Calculated properties

At the GFN1-xTB (tight binding) level, a sheet of WMoS2Se2 shows an effective mass of electrons of 0.53 m₀.
At the DFT-r2SCAN level, HfZrTiN3 [Imm2, No. 44] (+1.6% [100] uniaxial strain) shows a DOS within ~0.2 eV of E_F of 0.387 states/eV per atom, a strain energy per atom of 3.479 meV atom⁻¹ and a σ (uniaxial, tension positive) of 6.227 GPa.
At the DFT-PBEsol level, La3Sn [Pm-3m, No. 221] shows a DOS within ~0.2 eV of E_F of 1.316 states/eV per atom and an average electron speed at the Fermi level of 3.365 10⁵ m/s.
At the DFT-PBE level, TaW [Cmmm, No. 65] (-1.5% [001] uniaxial strain) shows a DOS within ~0.2 eV of E_F of 0.735 states/eV per atom, an average electron speed at the Fermi level of 6.454 10⁵ m/s, a strain energy per atom of 2.620 meV atom⁻¹ and a σ (uniaxial, tension positive) of -3.290 GPa.
According to MACE-MPA-0 (machine-learned potential), GaGeN2 [P63/mmc] has a formation energy from the elements of 0.31 eV atom⁻¹.
According to HSE03, a sheet of SnSe has a computed minimum direct energy gap of 0.962 eV.
At the DFT-PBEsol level, CoNiCuAl3 [Pm] (-0.75% biaxial strain in the (010) plane) shows an a of 6.438 Å, a cell length b of 2.896 Å, a lattice parameter c of 8.105 Å, a density ρ of 6.101 g/cm3, an average nearest-neighbor distance of 2.466 Å and a shortest Al–X distance (X in the first shell) of 2.443 Å.
At the DFT (LDA) level, Ag3Cu3In2 [Pm, No. 6] shows a mean In-site bond distance (CN = 12) of 2.791 Å.
According to WC, ε-Ag2V4O11 [C2/m] (remark: doubtful: it includes the strain energy of another functional's geometry) has a formation energy from the elements of -1.94 eV atom⁻¹.
According to DFT-PBEsol, GaAlNP [Pmm2, No. 25] has a volume of 15.1 A^3/atom.
According to DFT-PBEsol, CoAgBr2 [R3m] has a volume of 24.0 A^3/atom.
At the HSE06@PBE level, ordered Ga0.75In0.25N [Cm, No. 8] shows a computed band gap of 1.93 eV. In experiments on Ga0.75In0.25N (alloy, wurtzite, P63mc), the band gap is 2.71 eV (film, spectroscopic ellipsometry).